DFT results

When TaW2MoTe8 (space group Pmm2) is calculated with optB88-vdW, the volume is 27.6 Å³ per atom.
We ran DFT-LDA on monoclinic In<sub>4</sub>GaAlN<sub>6</sub> (space group Cm, #8) and found that its volume is 13.6 Å³ per atom.
We ran r²SCAN on NbMo3C2N2 (space group Pm) (-1.6% biaxial strain in the (010) plane) and found that its volume is 10.3 Å³ per atom.
When orthorhombic ordered Ta<sub>0.25</sub>Nb<sub>0.75</sub>N (space group Pmmm, #47) is calculated with rSCAN, the volume is 10.7 Å³ per atom.
When NaSn2 (space group I4/mmm) is calculated with GGA-PBE, the volume is 28.7 Å³ per atom. Experiment gives NaSn2 (C2/m) a volume of 28.91 Å³/atom (150 K, diffraction).
When Mo2ReS8W (space group P3m1) (+1% biaxial strain in the (0001) plane) is calculated with PBE+D3(BJ), the volume is 17.4 Å³ per atom.
We ran GGA-PBEsol on L12 TaIr<sub>3</sub> (space group Pm-3m, #221) and found that its volume is 14.7 Å³ per atom. When TaIr3 (Pm-3m) is measured, the volume is 14.70 Å³/atom (diffraction).
When orthorhombic ordered In<sub>0.75</sub>Ga<sub>0.25</sub>Bi (space group Pmm2, #25) (biaxial ε<sub>∥</sub> = +1.2%, (100) plane) is calculated with GGA-PBEsol, the volume is 28.5 Å³ per atom.
When monoclinic ordered K<sub>0.5</sub>Na<sub>0.5</sub>H<sub>2</sub>N (space group Pm, #6) (at 1.5 GPa) is calculated with PET-OMat-S (machine-learned potential), the volume is 11.6 Å³ per atom.
When orthorhombic TeSeO<sub>6</sub> (space group Pmma, #51) is calculated with GGA-PBE, the volume is 13.9 Å³ per atom.
When HgZnS2 (space group P4/mmm) is calculated with GGA-PBEsol, the volume is 18.3 Å³ per atom.
We ran r²SCAN on hexagonal CaZnGeSb<sub>2</sub> (space group P-6m2, #187) and found that its volume is 29.0 Å³ per atom.
When HfWN (space group P31m) is calculated with r²SCAN, the volume is 13.4 Å³ per atom.
When tetragonal ThRu<sub>2</sub>Si<sub>2</sub> (space group I4/mmm, #139) is calculated with r²SCAN, the volume is 17.3 Å³ per atom.
When orthorhombic CoFe (space group Imma, #74) (biaxial ε<sub>∥</sub> = +1.6%, (001) plane) is calculated with MACE-MPA-0 (machine-learned potential), the volume is 11.9 Å³ per atom. As measured, unstrained CoFe (Pm-3m) has a volume of 11.66 Å³/atom (diffraction).
We ran GGA-PBE on tetragonal BaSr<sub>2</sub>Ta<sub>3</sub>O<sub>9</sub> (space group P4/mmm, #123) and found that its volume is 13.6 Å³ per atom.
We ran GGA-PBEsol on cubic Si<sub>7</sub>C (space group P-43m, #215) and found that its volume is 17.2 Å³ per atom.
We ran r²SCAN on tetragonal MgPbF<sub>6</sub> (space group P4/mmm, #123) (at 3 GPa) and found that its volume is 16.9 Å³ per atom. Experimentally, MgPbF6 (R-3) at ambient pressure has a volume of 13.88 Å³/atom (diffraction).
When As3Sb (space group Pm) (+1.6% uniaxial strain along [001]) is calculated with PBEsol+D3(BJ), the volume is 22.9 Å³ per atom.
When CoNi3Al4 (space group R3) is calculated with MACE-MPA-0 (machine-learned potential), the volume is 12.2 Å³ per atom.
When trigonal WTa<sub>2</sub> (space group P-3m1, #164) is calculated with GGA-PBE, the volume is 17.5 Å³ per atom.
When tetragonal CuGaSeTe (space group P4/mmm, #123) is calculated with GGA-PBE, the volume is 21.0 Å³ per atom.
When hexagonal ZrNb<sub>2</sub>N<sub>3</sub> (space group P-62m, #189) is calculated with PET-OMAD-S (machine-learned potential), the volume is 10.8 Å³ per atom.
We ran GGA-PBEsol on orthorhombic ordered FeAs<sub>0.5</sub>Sb<sub>0.5</sub> (space group Amm2, #38) (biaxial ε<sub>∥</sub> = +3%, (001) plane) and found that its volume is 15.4 Å³ per atom.
When rutile tantalum(IV) oxide (space group P4<sub>2</sub>/mnm, #136) is calculated with GGA-PBE, the volume is 11.8 Å³ per atom. When TaO2 (I41/a) is measured, the volume is 11.31 Å³/atom (diffraction).
When orthorhombic ordered Hf<sub>0.75</sub>Zr<sub>0.25</sub>S<sub>2</sub> (space group Pmm2, #25) is calculated with GGA-PBEsol, the volume is 19.7 Å³ per atom.
We ran PET-OMat-S (machine-learned potential) on face-centered cubic gold (biaxial ε<sub>∥</sub> = -1.5%, (001) plane) and found that its volume is 17.9 Å³ per atom. Measurements on unstrained Au (Fm-3m) find a volume of 16.96 Å³/atom (diffraction).
We ran GGA-PBEsol on B4C4CuLi3 (space group P2/m) (-1.5% uniaxial strain along [001]) and found that its volume is 7.6 Å³ per atom.
We ran GGA-PBEsol on stannite-type copper zinc tin selenide and found that its volume is 22.7 Å³ per atom. Experiment gives it a volume of 22.93 Å³/atom (diffraction).
When orthorhombic ZrMoNi<sub>6</sub> (space group Pmm2, #25) is calculated with GGA-PBE, the volume is 12.5 Å³ per atom.
We ran MACE-MPA-0 (machine-learned potential) on rhombohedral GaAlO<sub>3</sub> (space group R-3, #148) (biaxial ε<sub>∥</sub> = +0.75%, (0001) plane) and found that its volume is 9.4 Å³ per atom.
When monoclinic ordered Zr<sub>0.25</sub>Ti<sub>0.75</sub>Si<sub>0.5</sub>Ge<sub>0.5</sub> (space group Pm, #6) (biaxial ε<sub>∥</sub> = -1%, (001) plane) is calculated with GGA-PBEsol, the volume is 15.7 Å³ per atom.